DFT results

Task: estimate the HSE06 result for chalcopyrite GeP2Zn.
Answer: theoretical widest DOS gap near the Fermi level EF 1.899 eV and theoretical electronic gap between occupied and empty levels 1.899 eV
Experiment gives GeP2Zn (I-42d) a band gap of 2.0 eV (single crystal, absorption edge and electroreflectance).

Task: estimate the PBEsol result for Al_Ge (site 5 of 8) in orthorhombic Ge8SiSn3 (No. 25) (1 in 16).
Answer: density of states within about 0.4 eV of the Fermi energy 0.136 states/eV per atom